crystal  symmetry  case  functional  remark  result  measured
TiSiO4  I41md  -  MACE-MPA-0+D3(BJ) (machine-learned potential)  -  K_0 258 GPa  -
IrCoGeSi  -  (100) film, about 14 Å thick (on the ordered crystal's own axes), with Ta for the outermost Ge  RPBE  -  density of states N(E) averaged over approximately E_F ± 0.2 eV 0.457 states/eV per atom  -
molybdenum(111) slab  -  10.0 Å film  DFT-PBE  -  average nearest-neighbor distance 2.589 Å; film thickness t from the outermost nuclear positions 8.598 Å; minimum distance between any two atoms 2.467 Å  -
NbVAsP(100) slab  Imm2, #44  8.3 Å film  DFT-PBE  -  surface energy per unit area 2.34 J/m²  -
bismuth oxyselenide(101) slab  I4/mmm, #139  3.7 Å film  PBE+D3(BJ)  -  electron affinity χ 3.44 eV  -
Sc4AlInN6(010) slab  C2/m, #12  9.4 Å film  DFT-PBE  -  E_vac − E_VBM 3.52 eV  -
anatase hafnium oxide(001) slab  -  10.5 Å film  DFT (r2SCAN)  -  E_vac − E_VBM 6.16 eV  -
WMoO6  P4mm, #99  neutral point defect W_{Mo}, 32-atom cell, from the pure elements  DFT-PBE  doubtful  energy of formation -0.95 eV  -
hcp Ni  P63/mmc  (0001) surface, 4.0 Å film  EAM (force field)  -  surface energy per unit area 1.59 J/m²  Ni (Fm-3m): mean surface energy 2.28 J/m²
CrAlB3(010) slab  Cm, #8  7.3 Å film  DFT (LDA)  doubtful: it includes the strain energy of another functional's geometry  surface energy per unit area 2.87 J/m²  -
Cs2PbCdBrCl5  Pmmm  -  DFT-PBEsol  -  hole effective mass (harmonic mean over directions) 0.247 mₑ  -
SnGeSi14  P-42m, #111  -  DFT-PBEsol  -  calculated widest DOS gap near the Fermi level E_F 0.210 eV; calculated highest occupied to lowest unoccupied eigenvalue gap 0.210 eV  -
HfWNi4  -  (100) film, about 8 Å thick ({001} on the underlying tetragonal axes), with Fe for the outermost Ni  DFT-PBEsol  -  average nearest-neighbor distance 2.505 Å; distance between the outermost atomic planes 6.558 Å; distance from a substituent to the closest unsubstituted atom of the slab 2.436 Å  -
PdNiSi  P31m, #157  -  DFT (r2SCAN)  -  density of states N(E) averaged over approximately E_F ± 0.4 eV 0.243 states/eV per atom  -
beta-gallium oxide(100) slab  -  6.0 Å film  DFT (r2SCAN)  -  average nearest-neighbor distance 1.867 Å; film thickness t from the outermost nuclear positions 4.090 Å; minimum distance between any two atoms 1.853 Å  -
γ-InSe  R3m  sheet, 2 layers  HSE06@PBE  -  calculated VBM–CBM gap 1.61 eV  InSe (R3m): band gap 1.62 eV (nanostructure, 4 layers, 300 K, Photoluminescence)
Hf5ZrAl2N2  Cm, #8  -  DFT-PBEsol  -  average volume per atom 16.4 Å3/atom  -
rutile (titanium dioxide)  -  point defect Ga_{Ti}, 1 in 8  DFT (LDA)  -  a-axis lattice constant 4.544 Å; unit cell dimension c 2.922 Å; mean distance between the dopant and its 6 nearest neighbours 1.961 Å; relative change in volume per atom -0.009 %  -
chalcopyrite AgInS2  I-42d  (110) surface, 6.3 Å film  HSE06@PBE  -  E_vac − E_VBM 6.65 eV  -
Be3CdS2Te2  R3m  (11-20) surface, 3.9 Å film  DFT-PBE  -  calculated VBM–CBM gap 2.64 eV  -
ZnAg  C2/m, #12  -  DFT-PBEsol  doubtful: the cell and its end members may not have kept one structure  alloy formation energy referenced to the P63/mmc phases of zinc and silver -69.52 meV atom⁻¹  -
titanium monosulfide(11-20) slab  P-6m2, #187  6.5 Å film  DFT-PBE  -  surface energy per unit area 1.59 J/m²  -
TlPbPS4  Pnma  Sn substituting for P, 1 in 4  DFT-PBEsol  doubtful  total spin magnetic moment of the cell 0.334 Bohr magnetons; maximum spin magnetic moment on a single atom 0.072 Bohr magnetons  -
Zn2NCl  P3m1  sheet, 2 layers  PBE+D3(BJ)  -  cleavage energy E_cl 0.38 J/m²  -